Computed values

Compound	Space group	Case	lab value	Functional	Remark	Result
cubic perovskite LaCuO3	-	under 8 GPa pressure	LaCuO3 (P4/mmm) at ambient pressure: volume = 11.59 Å³/atom (diffraction)	HSE12s	-	volume 10.7 Å³ per atom
chalcopyrite CuGaS2	-	-3% axial strain along [110] at fixed cross-section	-	HSE06 hybrid DFT	doubtful: two programs disagree under PBEsol	energy relative to the unstrained cell 7.844 meV/atom
Zr2GePTe2	P-4m2	-	-	rSCAN	-	theoretical band gap 0.00 eV
Ba2NiPtO6	P3m1	-	-	r2SCAN meta-GGA	doubtful: it includes the strain energy of another functional's geometry	formation energy -1.80 eV per atom
Ba2Sr2Se3Te	Pmmm	-1% biaxial strain in the (001) plane	-	SevenNet-0 (machine-learned potential)	-	volume 35.6 Å³ per atom
Ta4Mo3Ir	Pmmm	biaxial ε∥ = +2.4%, (001) plane	-	PET-MAD-S 1.6 (machine-learned potential)	-	energy relative to the unstrained cell 18.36 meV/atom; mean in-plane stress, positive in tension 7.065 GPa
IrNi5	P-62m	at 8 GPa	-	DFT (PBEsol)	-	density of states within about 0.2 eV of the Fermi level 1.590 states/eV per atom; spin polarisation near the Fermi level -49.43 %; largest spin moment on one atom 0.700 μB
Mg4RhAu	Cmmm	-	-	HSE12s	-	theoretical band gap 0.00 eV
Nb3Si2	P4/mbm	biaxial ε∥ = +0.8%, (100) plane	-	DFT (PBEsol)	-	theoretical band gap 0.00 eV
ZrRuSi	P-62m	-	-	DFT (PBEsol)	-	density of states within about 0.2 eV of the Fermi level 0.450 states/eV per atom
Si5Sn	Cmmm	-	-	DFT (PBEsol)	without LO-TO splitting	highest zone-center phonon frequency 338 cm⁻¹
YNi4Cd	F-43m	biaxial ε∥ = -1%, (001) plane	-	r2SCAN meta-GGA	-	density of states within about 0.2 eV of the Fermi level 0.655 states/eV per atom; energy relative to the unstrained cell 2.139 meV/atom; mean in-plane stress, positive in tension -2.304 GPa
In5Ga3Bi8	C2/m	-	-	DFT (PBEsol)	-	bulk modulus 51 GPa
Mg3ZnO4	Pmmm	biaxial ε∥ = -1%, (100) plane	-	HSE06@PBE	-	theoretical band gap 5.00 eV
Sc3InAlN5	R3m	under 2 GPa pressure	-	rev-vdW-DF2	-	hole mass (harmonic mean over directions) 0.602 m_e
Zr5Ni2Ag	P-4m2	-	-	DFT (PBEsol)	-	density of states within about 0.2 eV of the Fermi level 0.888 states/eV per atom